Computed values

Calculations on WSi [Amm2, #38] with PET-MAD-S 1.6 (machine-learned potential) yield a highest zone-centre vibration of the computed cell of 423.3 cm⁻¹.

Calculations on Sb2Se3 [C2/m, #12] with rVV10 yield a highest zone-centre vibration of the computed cell of 193.0 cm⁻¹.

With GGA-PBEsol, we obtain for CuCrO2 [Cmcm, #63] (uniaxial strain ∥ [100]: -3%) a highest zone-centre vibration of the computed cell of 718.5 cm⁻¹, a largest spin moment on one atom of 2.366 μB, an energy relative to the unstrained cell of 6.365 meV/atom and a uniaxial stress, positive in tension of -6.558 GPa. Experimentally, unstrained CuCrO2 (R-3m) has an ordered moment of 2.8 μB (single crystal, for Cr, 5 K, neutron diffraction).

With r2SCAN+D3(BJ), we obtain for 1T-PtS2 a highest zone-centre vibration of the computed cell of 367.1 cm⁻¹.

With GGA-PBEsol, we obtain for Cu2SiSe3 [Imm2, #44] a highest zone-centre vibration of the computed cell of 420.9 cm⁻¹.

With r²SCAN, we obtain for BaFeRuO6 [P312, #149] a highest zone-centre vibration of the computed cell of 683.6 cm⁻¹, a largest spin moment on one atom of 2.498 μB and an energy of mixing from BaRu2O6 and BaFe2O6 in the P-31m structure of -3.600 meV/atom.

With HSE06, we obtain for La2YScO6 [P1] a highest zone-centre vibration of the computed cell of 598.5 cm⁻¹ and an energy of mixing from Y3ScO6 and La3ScO6 in the R-3 structure of 12.62 meV/atom.

Calculations on Cs2RbIr3S6 [Cm, #8] with r²SCAN yield a highest zone-centre vibration of the computed cell of 363.0 cm⁻¹ and an energy of mixing from CsIrS2 and RbIrS2 in the R3m structure of 3.522 meV/atom.